Computed values

gallium aluminum antimonide GaAl2Sb3 (space group I-4m2), external pressure of 1.5 GPa by HSE06 hybrid DFT → volume 28.5 Å³ per atom
scandium indium nitride Sc4In2N (space group I4/mmm) by r2SCAN+rVV10 → volume 20.4 Å³ per atom
Cu2ZnSiS4 (space group Pmn2_1) by DFT (PBEsol) → volume 17.5 Å³ per atom; vs lab value: volume 18.26 Å³/atom (296 K, diffraction)
magnesium indium germanide Mg3InGe8 (space group R-3m) by vdW-DF2 → volume 24.9 Å³ per atom